First-principles data

| crystal | symmetry | case | theory | calculated bandgap energy [eV] | experiment |
|---|---|---|---|---|---|
| Sn4S2SeTe | Pm, no. 6 | under biaxial strain of -1.5% in the (001) plane, other dimensions fixed | HSE06@PBE | 0.52 | - |
| GaAl3P2As2 | Pm | +2% biaxial strain in the (001) plane, other dimensions held | HSE06 | 2.16 | - |
| zirconium disulfide | P-3m1, no. 164 | -1.5% (0001) biaxial strain | GW (G0W0 from PBEsol) | 1.32 | unstrained ZrS2 (1T octahedral layered, P-3m1): band gap = 1.68 eV |
| WMoS4 | C2/m, no. 12 | pressure: 3 GPa | HSE03 | 0.98 | WMoS4 (alloy, P63/mmc) at ambient pressure: band gap = 1.4 eV (photoluminescence at ambient conditions) |
| Ga2AlAs3 | I-4m2, no. 119 | - | AM05 | 0.86 | - |
| YScBN3 | Imm2, no. 44 | - | PBE | 0.81 | - |
| InGaP2 | P3m1, no. 156 | - | GW (G0W0 from PBE) | 1.39 | InGaP2 (alloy, F-43m): band gap = 1.9 eV (295 K) |
| 3R-copper gallium oxide | - | - | HSE06 | 2.44 | band gap = 2.55 eV (powder, optical absorption) |
| Hf3Ge3N8 | R3, no. 146 | - | HSE06@PBE | 2.33 | - |
| indium antimonide | Pmmn, no. 59 | ε = -2.25% along [100], all other strain components zero | PBE | 0.00 | unstrained InSb (zincblende, F-43m): band gap = 0.18 eV (298 K) |
| InAlPAs | Pmm2 | -4.5% biaxial strain in the (001) plane | GW (G0W0 from PBEsol) | 1.24 | - |
| NiPS4 | C2/m | - | HSE06 | 0.00 | - |
| Al4TeSeS2 | P3m1, no. 156 | lattice parameters set to Ga4TeSeS2 values | HSE06@PBE | 1.32 | - |
| Hf3ZrO8 | P-4m2, no. 115 | under biaxial strain of +1.6% in the (100) plane, other dimensions fixed | AM05 | 4.20 | - |
| NaAg4Sb2 | R-3m | +1.5% uniaxial strain along [1-100] | rev-vdW-DF2 | 0.00 | - |
| Pd2As | Cmc21 | -1.5% biaxial strain in the (001) plane | r²SCAN | 0.00 | unstrained Pd2As (Fe2P type (C22), P-62m): band gap = 0 eV (a metal, no gap) |
| CdHgZn2S4 | Cm, no. 8 | pressure: 6 GPa | r²SCAN | 1.44 | - |
| MnAl3O6 | R3, no. 146 | - | PBEsol | 0.00 | - |
| Ge5SiN8 | R-3m | +1.5% biaxial strain in the (11-20) plane | PBE | 1.73 | - |
| MnVSi2 | P2_1, no. 4 | - | PBEsol | 0.00 | - |
| KCr3O8 | C2/m, no. 12 | - | HSE06 | 2.36 | - |
| GeSi3O8 | P2/m, no. 10 | under biaxial strain of +2% in the (010) plane, other dimensions fixed | r²SCAN | 4.23 | - |
| ZrTiS3Se | P3m1, no. 156 | - | r²SCAN | 0.16 | - |
| thortveitite-type In2Ge2O7 | C2/m | - | HSE06@PBE | 3.76 | band gap = 4.43 eV |
| WPtS2Se2 | C2/m, no. 12 | pressure: 3 GPa | rVV10 | 0.00 | - |
| SnSe2 | - | sheet | HSEsol | 1.39 | - |
| InAlN2 | P3m1, no. 156 | ε = +3% along [0001], all other strain components zero | HSE06@PBE | 1.10 | Al0.5In0.5N (alloy, wurtzite, P63mc): optical gap = 2.56 eV (film, sputtered on sapphire, degenerate n-type 10^20-10^21 cm-3, Burstein-Moss shifted) |
| Mg2CdZnSe4 | Pm, no. 6 | - | PBEsol | 1.38 | - |
| ScFeGe | P-62m, no. 189 | -1% (10-10) biaxial strain | LDA | 0.00 | - |
| rutile magnesium fluoride | P4_2/mnm, no. 136 | - | PBE0 | 9.91 | band gap = 12.2 eV |
| GeSe2 | I-42d | +4.5% uniaxial strain along [001] | PBE | 1.57 | unstrained GeSe2 (amorphous, glass): optical gap = 2.24 eV (approximate) |
| beta-NaFeO2-type magnesium silicon nitride | - | - | PBE+D3 | 4.02 | band gap = 5.6 eV (X-ray emission and absorption) |